DFT results

Crystal	Space group	System	lab value	Theory	Calculated energy band gap [eV]
Zr2P2O	C2/m	-	-	LDA	0.0
Zr3Ti3Zn2Si	P-62m	-	-	HSE06	0.0
PW2	I4/mcm, #140	on the lattice of W2B	-	r²SCAN	0.0
Ge2SiSn	P3m1, #156	-	-	HSE12s	0.0
AlGaO3	Pmn21, #31	-	AlGaO3 (alloy, R-3c): band gap = 6.45 eV (film, XPS energy-loss onset)	BLYP	2.2
C3NbVW	I4mm, #107	-	-	WC	0.0
MgSn2S3	Immm	-	-	HSE06	0.4
Al5Cu	Pmmm, #47	-	-	mBEEF	0.0
CsHO	Cmc21, #36	+1.5% biaxial strain in the (001) plane	-	r²SCAN	4.5
Ag2Cu5	I4/mmm	-	-	HSE06	0.0
Ag3AsS4	Pmn21	-	-	HSE06	1.7
Br2ClHRb4	P2/m, #10	-3% uniaxial strain along [001], other dimensions held	-	DD-r²SCANH	6.5
Mg2Sc2Ni	I4/mmm	-2% biaxial strain in the (001) plane	-	HSE06	0.0
CMo2Si2Sr	P4/mmm, #123	+3.6% shear strain between [100] and [001]	-	PBEsol	0.0
BeKN	Cmce, #64	-	-	r²SCAN	2.0
Si4Ta3	I4/mmm, #139	-	-	r²SCAN+rVV10+SOC	0.0